monoclinic ordered Co2Hf0.5Zr0.5Si2 (C2/m)
functional: r²SCAN
average volume per atom: 13.2 Å3/atom

trigonal GaB3As2Sb2 (P3m1), -0.8% axial strain in the [0001] direction
functional: SevenNet-l3i5 (machine-learned potential)
average volume per atom: 17.9 Å3/atom

tetragonal PbCO4 (I41md)
functional: PBE+D3(BJ)
average volume per atom: 16.0 Å3/atom

monoclinic ordered Cd0.5Zn0.5WO4 (P2), -0.8% isotropic strain within the (100) plane
functional: PBEsol+U
average volume per atom: 11.6 Å3/atom

orthorhombic ZrSb2 (Fddd), -2.25% isotropic strain within the (100) plane
functional: PBE
average volume per atom: 22.9 Å3/atom
lab value: unstrained ZrSb2 (Pnnm): volume 24.13 Å³/atom (diffraction)

monoclinic AlGaBP3 (Cm)
functional: LDA
average volume per atom: 16.2 Å3/atom

Ni2AgSn (Fm-3m), +1.2% biaxial strain in the (110) plane
functional: PET-OMat-S (machine-learned potential)
average volume per atom: 14.9 Å3/atom

cubic BiRb3
functional: SevenNet-l3i5 (machine-learned potential)
average volume per atom: 47.9 Å3/atom